Simulation summary

Al<sub>2</sub>PtBa (R-3m) | AM05 | density of states within about 0.2 eV of the Fermi energy: 0.745 states/eV per atom | mean Fermi velocity ⟨v<sub>F</sub>⟩: 4.408 10⁵ m/s
VGeO<sub>4</sub> (I-4), -2% uniaxial strain along [001] | PBEsol | density of states within about 0.2 eV of the Fermi energy: 0.459 states/eV per atom | spin polarization near E<sub>F</sub>: 99.97 % | largest atomic spin magnetic moment: 0.738 μB | E(ε) − E(0): 0.912 meV atom⁻¹ | uniaxial normal stress (compression negative): -0.664 GPa
TaMo<sub>2</sub>TiSi<sub>4</sub> (Pmm2), +3% uniaxial strain along [010] | PBEsol | density of states within about 0.2 eV of the Fermi energy: 0.438 states/eV per atom | E(ε) − E(0): 10.82 meV atom⁻¹ | uniaxial normal stress (compression negative): 8.077 GPa
Mn<sub>2</sub>Ni<sub>3</sub>Co (P3m1) | PBEsol | density of states within about 0.2 eV of the Fermi energy: 1.283 states/eV per atom | spin polarization near E<sub>F</sub>: -35.21 % | Hill-averaged shear modulus G<sub>H</sub>: 126.6 GPa | Young's modulus E in the Hill approximation: 325.8 GPa | elastic modulus C<sub>11</sub>: 464.4 GPa | elastic modulus C<sub>12</sub>: 180.3 GPa
Ir<sub>2</sub>ZrSSe<sub>5</sub> (Cm), at 1.5 GPa | optPBE-vdW | density of states within about 0.2 eV of the Fermi energy: 0.501 states/eV per atom
Sr2Si3Al (P-6m2), on the lattice of Sr2Ga3Al | HSE06 (remark: doubtful) | density of states within about 0.2 eV of the Fermi energy: 0.420 states/eV per atom
La2GaSi3 (Pmm2) | mBEEF | density of states within about 0.2 eV of the Fermi energy: 0.526 states/eV per atom
Co<sub>5</sub>Ni (P2/m) | r²SCAN | density of states within about 0.2 eV of the Fermi energy: 0.900 states/eV per atom | spin polarization near E<sub>F</sub>: -71.02 % | largest atomic spin magnetic moment: 1.977 μB
Re<sub>2</sub>NbZr (P4/mmm), +2.25% shear strain between [100] and [001] | HSE06 | density of states within about 0.2 eV of the Fermi energy: 0.479 states/eV per atom | mean Fermi velocity ⟨v<sub>F</sub>⟩: 6.190 10⁵ m/s | E(ε) − E(0): 2.318 meV atom⁻¹ | shear component of the stress tensor: 2.012 GPa
NiAs-type SnPt (P6<sub>3</sub>/mmc) | WC | density of states within about 0.2 eV of the Fermi energy: 0.377 states/eV per atom | mean Fermi velocity ⟨v<sub>F</sub>⟩: 9.458 10⁵ m/s
Cu3Au-type Ir<sub>3</sub>Nb, at 2 GPa | HSE12 | density of states within about 0.2 eV of the Fermi energy: 0.207 states/eV per atom | mean Fermi velocity ⟨v<sub>F</sub>⟩: 8.932 10⁵ m/s
GeSe2 (I4/mcm), on the lattice of PbSe2 | r²SCAN | density of states within about 0.2 eV of the Fermi energy: 0.071 states/eV per atom
fluorite-type nickel disilicide, +2% uniaxial strain along [110] | BEEF-vdW | density of states within about 0.2 eV of the Fermi energy: 0.304 states/eV per atom | mean Fermi velocity ⟨v<sub>F</sub>⟩: 6.859 10⁵ m/s | unscreened plasma energy averaged over polarisation directions: 5.691 eV | ⟨ρλ⟩ (orientational average): 12.39 10⁻¹⁶ Ω m² | E(ε) − E(0): 2.000 meV atom⁻¹ | uniaxial normal stress (compression negative): 2.431 GPa [measured: unstrained NiSi2 (Fm-3m): plasma energy = 4.6 eV]
Ni<sub>2</sub>YbSi<sub>2</sub> (I4/mmm), +1.5% biaxial strain in the (100) plane | LDA | density of states within about 0.2 eV of the Fermi energy: 0.583 states/eV per atom | E(ε) − E(0): 4.494 meV atom⁻¹ | average in-plane stress (tensile positive): 3.413 GPa
W<sub>3</sub>Nb<sub>2</sub>Ta (P4/mmm) | r²SCAN | density of states within about 0.2 eV of the Fermi energy: 0.710 states/eV per atom | unscreened plasma energy averaged over polarisation directions: 7.845 eV | basal-plane Drude plasma energy ħω_p: 8.045 eV | Drude plasma energy ħω_p along the c axis: 7.430 eV | ⟨ρλ⟩ (orientational average): 6.996 10⁻¹⁶ Ω m² | basal-plane resistivity scaling figure of merit (ρ<sub>0λ</sub>): 6.659 10⁻¹⁶ Ω m²
PbLiNa<sub>2</sub> (F-43m) | r²SCAN+rVV10 | density of states within about 0.2 eV of the Fermi energy: 0.506 states/eV per atom | mean Fermi velocity ⟨v<sub>F</sub>⟩: 5.635 10⁵ m/s